First-principles data

defect chalcopyrite cadmium selenogallate in I4̄, No. 82
functional: SevenNet-l3i5+D3(BJ) (machine-learned potential)
V/N: 26 Å³/atom
observed: volume = 25.28 Å³/atom (diffraction)

ZrHf₃Si₈ in C222, No. 21
functional: DFT (PBEsol)
V/N: 16 Å³/atom